First-principles data

compound; symmetry; system; functional; remark; result; experiment
Lu2MnGeTe5; P3m1; -; rev-vdW-DF2; -; largest spin moment on one atom 4.186 μB; -
ZrC12 (zirconium carbide); Fm-3m; -; GGA-PBEsol; -; "density 4.308 g/cm³; mean distance to the nearest neighbour 1.546 Å; lattice constant a 7.133 Å; mean distance from the C site to its 5 nearest neighbours 1.726 Å"; -
ordered MgS0.875Se0.125; P3m1; -0.5% axial strain in the [1-100] direction; GGA-PBE; -; mean transverse strain 0.168 %; -
Mn-Zn compound MnZn3; P-6m2; -; PET-OMat-S (machine-learned potential); not the ground state; energy relative to the P63/mmc structure 74.21 meV/atom; -
CrTaTe4 (chromium tantalum telluride); P2/m; -; LAK; -; "density of states within about 0.2 eV of the Fermi level 0.233 states/eV per atom; spin polarisation near the Fermi level -16.04 %; largest spin moment on one atom 2.961 μB"; -
NbRu2IrO8; Cmm2; +1% uniaxial strain along [001]; SevenNet-l3i5 (machine-learned potential); -; "energy relative to the unstrained cell 0.596 meV/atom; uniaxial stress, positive in tension 1.774 GPa"; -
rock-salt LaP; Fm-3m; -; GGA-PBEsol; -; "density 5.274 g/cm³; mean distance to the nearest neighbour 2.991 Å; lattice constant a 5.981 Å; mean distance from the P site to its 6 nearest neighbours 2.991 Å"; density 5.22 g/cm³, a = 6.013 Å (NaCl type)
GaSc5N6 (gallium scandium nitride); Amm2; biaxially strained by -1.5% in the (001) plane; r²SCAN; -; volume 13 Å³/atom; -
ordered W0.5Mo0.5N; Pmc21; biaxially strained by -3% in the (100) plane; r²SCAN; -; "longest distance from Mo to its first shell of neighbours 2.179 Å; strain normal to the (100) plane 2.233 %"; -
CaF2 (calcium fluoride); P4/mmm; -; GGA-PBE; -; calculated smallest direct gap 5.777 eV; CaF2 (Fm-3m): smallest direct gap 12.1 eV (far-UV reflectance)
MgO (magnesium oxide); P4/nmm; -; PBE+D3(BJ); without LO-TO splitting; highest zone-center phonon frequency 653 cm-1; MgO (rocksalt, Fm-3m): highest zone-centre phonon 396 cm⁻¹ (single crystal, 300 K, infrared spectroscopic ellipsometry)
Cs2NaYCl6 (cesium sodium yttrium chloride); Fm-3m; -; HSE; -; calculated band gap 6.6 eV; -
ordered W0.5Mo0.5S2; -; atomically thin sheet, biaxial in-plane strain ε = +0.5%; r²SCAN; -; ionization energy 5.9 eV; -
ordered Hg0.5Zn0.5Se; P63mc; 50% unlike-species pairs, P3m1 ordering; r²SCAN; -; energy relative to the P3m1 order with 25% unlike pairs 0.617 meV/atom; -
CuPt-type In0.5Al0.5P; -; biaxially strained by -3.6% in the (0001) plane; GW (G0W0 from PBEsol); -; calculated smallest direct gap 2.194 eV; In0.5Al0.5P (alloy, F-43m): smallest direct gap 2.61 eV (film, 6e+17 carriers per cm³, p-type cladding layer in laser structure, photoreflectance)
W3S4Se2; -; sheet, -1.2% biaxial strain in its plane; HSE06@PBE; doubtful; ionization energy 5.4 eV; -
ZrSe2; -; sheet, -2.4% uniaxial strain along a shortest lattice vector; GGA-PBE; -; "energy relative to the unstrained cell 4.935 meV/atom; uniaxial stress, positive in tension -1.598 N/m"; -
CoCu; R-3m; -; revPBE; -; "density of states within about 0.2 eV of the Fermi level 0.895 states/eV per atom; mean Fermi velocity 3.660 10⁵ m/s; spin polarisation near the Fermi level -63.71 %; largest spin moment on one atom 1.720 μB"; -
Tl2SnCl6; Fm-3m; -1.2% biaxial strain in the (001) plane; PBEsol0; -; calculated band gap 4.3 eV; -
HfNbTi2O8 (hafnium niobium titanium oxide); Pm; applied [100]–[010] shear of +3.6%; revTPSS; -; largest spin moment on one atom 0.300 μB; -
ordered NbWSe3.5Te0.5; Cm; ε_biax = +3% in the (100) plane, all other strains zero; PBE+D3(BJ); -; "mean distance to the nearest neighbour 2.580 Å; shortest distance from Te to its first shell of neighbours 2.748 Å; longest distance from Te to its first shell of neighbours 2.808 Å"; -
VZrSSe3; P3m1; -; PBE+D3(BJ); -; "density 5.440 g/cm³; mean distance to the nearest neighbour 2.545 Å; lattice constant a 3.534 Å; lattice constant c 11.60 Å; mean distance from the Zr site to its 6 nearest neighbours 2.593 Å"; -
MgCuO2 (magnesium copper oxide); P-6m2; -; GGA-PBEsol; -; net magnetic moment 0.1 μB/atom; -
Ag3In3AuSb (silver indium gold antimonide); Pmm2; -; GGA-PBE; -; density of states within about 0.2 eV of the Fermi level 0.341 states/eV per atom; -
Cd3Se2Te; Cmc21; biaxially strained by +2% in the (010) plane; bond-order (force field); -; volume 30 Å³/atom; -
LiH; Fm-3m; -; PBEsol+D3(BJ); -; static dielectric constant 13; static permittivity 13.2 (298 K, lithium-6 isotope)
ordered W0.5Mo0.5O3; C2/m; -; PET-OMat-S (machine-learned potential); -; "highest zone-centre vibration of the computed cell 965.7 cm⁻¹; energy relative to the Cmm2 (form 1) structure 25.12 meV/atom"; -
RuGe (ruthenium germanide); Pm-3m; -; CHGNet 0.3.0 (machine-learned potential); -; "elastic constant C11 284.6 GPa; elastic constant C12 238.2 GPa; elastic constant C44 -2.29 GPa"; -
ordered Mg0.5Zn0.5Te; P-4m2; biaxially strained by +2.4% in the (110) plane; GW (G0W0 from PBEsol); -; calculated smallest direct gap 2.199 eV; -
K2NaCl3 (potassium sodium chloride); P-3m1; biaxially strained by +1.2% in the (0001) plane; GW (G0W0 from PBE); -; calculated smallest direct gap 7.785 eV; -
Cu8SbAs3; Amm2; -; DFT-LDA; doubtful: it includes the strain energy of another functional's geometry; formation energy 0.0 eV/atom; -
Mg2Zn3O5; Imm2; +1% biaxial strain in the (010) plane, other dimensions held; rigid-ion Morse (force field); -; "energy relative to the unstrained cell 2.249 meV/atom; mean in-plane stress, positive in tension 2.980 GPa"; -